DFT results

According to DFT (PBE), diamond cubic elemental tin (remark: without LO-TO splitting) has a top optical phonon of 180 cm⁻¹. Experiment gives Sn (alpha (diamond cubic), Fd-3m) a highest zone-centre phonon of 196.7 cm⁻¹ (film, 300 K, Raman mapping).
At the DFT (PBEsol) level, lime (CaO) ([111] axis strained uniaxially by -0.8%) (remark: without LO-TO splitting) shows a top optical phonon of 280 cm⁻¹. In experiments on unstrained CaO (Fm-3m), the highest zone-centre phonon is 295 cm⁻¹ (infrared dielectric response).
At the DFT (r2SCAN) level, infinite-layer CaCuO2 (at 5 GPa) (remark: without LO-TO splitting) shows a top optical phonon of 631 cm⁻¹. In the lab, CaCuO2 (infinite-layer, P4/mmm) shows a highest zone-centre phonon of 573 cm⁻¹ (film, 300 K, infrared reflectivity).
At the DFT (r2SCAN) level, C1 Ti1 W1 (I-4m2) (remark: without LO-TO splitting) shows a top optical phonon of 798 cm⁻¹.
According to DFT (PBEsol), Mo1 Ta1 W2 (P4mm) (remark: without LO-TO splitting) has a top optical phonon of 248 cm⁻¹.
According to SevenNet-l3i5 (machine-learned potential), Ir3 S2 Sn2 (R-3m) (remark: without LO-TO splitting) has a top optical phonon of 349 cm⁻¹.
According to DFT (r2SCAN), Al1 C2 Nb1 (P-6m2) (remark: without LO-TO splitting) has a top optical phonon of 598 cm⁻¹.
At the PET-OMAD-S (machine-learned potential) level, CdZnSe2 (P-4m2) (remark: without LO-TO splitting) shows a top optical phonon of 201 cm⁻¹.
According to DFT (PBEsol), Pd2 Si2 Sr1 (I4/mmm) (remark: without LO-TO splitting) has a top optical phonon of 314 cm⁻¹.
At the PET-OMAD-S (machine-learned potential) level, As2 O6 Sr1 (P-31m) (remark: without LO-TO splitting) shows a top optical phonon of 720 cm⁻¹.
According to SCAN, antifluorite Mg2Sn (Fm-3m) (on the lattice of Mg2Pb) (remark: without LO-TO splitting) has a top optical phonon of 208 cm⁻¹. Experiment gives unstrained Mg2Sn (antifluorite, Fm-3m) a highest zone-centre phonon of 221 cm⁻¹ (ceramic, 300 K, Raman spectroscopy).
At the DFT (PBEsol) level, Ag1 Li2 Sn1 (F-43m) (remark: without LO-TO splitting) shows a top optical phonon of 342 cm⁻¹.
According to PET-OMAD-S (machine-learned potential), gamma-molybdenum monocarbide (at 5 GPa) (remark: without LO-TO splitting) has a top optical phonon of 604 cm⁻¹.
According to DFT (r2SCAN), hcp titanium (biaxial ε_∥ = -3.6%, (0001) plane) (remark: without LO-TO splitting) has a top optical phonon of 200 cm⁻¹.
According to DFT (PBEsol), FeAs2 (Pnnm) (at 5 GPa) (remark: without LO-TO splitting) has a top optical phonon of 360 cm⁻¹.
According to DFT (PBEsol), Al1 In2 N4 Sc1 (Cmmm) (remark: without LO-TO splitting) has a top optical phonon of 645 cm⁻¹.
According to DFT (PBEsol), Ca2 I1 P1 (R-3m) (biaxial ε_∥ = -1.6%, (11-20) plane) (remark: without LO-TO splitting) has a top optical phonon of 269 cm⁻¹.
According to AM05, B1 yttrium monosulphide (remark: without LO-TO splitting) has a top optical phonon of 298 cm⁻¹.
At the DFT (PBE) level, hcp Re (P63/mmc) (at 8 GPa) (remark: without LO-TO splitting) shows a top optical phonon of 116 cm⁻¹.
At the DFT (PBEsol) level, C2 Si1 Ti1 (P3m1) ([0001] axis strained uniaxially by +2%) (remark: without LO-TO splitting) shows a top optical phonon of 717 cm⁻¹.
According to DFT (PBEsol), antifluorite dirubidium sulfide (remark: without LO-TO splitting) has a top optical phonon of 147 cm⁻¹.
At the PET-MAD-S 1.6 (machine-learned potential) level, C1 Nb1 O1 V1 (P3m1) (remark: without LO-TO splitting) shows a top optical phonon of 634 cm⁻¹.
According to DFT (PBEsol), rutile SnO2 (P42/mnm) (-1.5% biaxial strain in the (001) plane) (remark: without LO-TO splitting) has a top optical phonon of 760 cm⁻¹. As measured, unstrained SnO2 (rutile, P42/mnm) has a highest zone-centre phonon of 782 cm⁻¹ (single crystal, B2g, Raman active).
According to DFT (r2SCAN), N3 Ta1 W2 (P-62m) (remark: without LO-TO splitting) has a top optical phonon of 591 cm⁻¹.
At the DFT (PBEsol) level, AlB2-type HfB2 (P6/mmm) (at 2.5 GPa) (remark: without LO-TO splitting) shows a top optical phonon of 830 cm⁻¹.
According to DFT (PBEsol), Al1 B2 N3 (Imm2) (remark: without LO-TO splitting) has a top optical phonon of 944 cm⁻¹.
According to DFT (PBEsol), wurtzite indium monophosphide (P6_3mc) (remark: without LO-TO splitting) has a top optical phonon of 326 cm⁻¹. Measurements on InP (zinc blende (B3), F-43m) find a highest zone-centre phonon of 306.9 cm⁻¹ (confocal micro-Raman).
According to DFT (PBEsol), C1 Ta1 W1 (R3m) (remark: without LO-TO splitting) has a top optical phonon of 694 cm⁻¹.
According to CHGNet 0.3.0 (machine-learned potential), B2 AuZn (Pm-3m) (at 5 GPa) (remark: without LO-TO splitting) has a top optical phonon of 119 cm⁻¹.
According to DFT (PBEsol), W2Al3 (I4/mmm) (remark: without LO-TO splitting) has a top optical phonon of 356 cm⁻¹.
At the DFT (PBEsol) level, PdSe (P63/mmc) (remark: without LO-TO splitting) shows a top optical phonon of 191 cm⁻¹.
At the DFT (PBEsol) level, Ta2B (P-3m1) (remark: without LO-TO splitting) shows a top optical phonon of 653 cm⁻¹.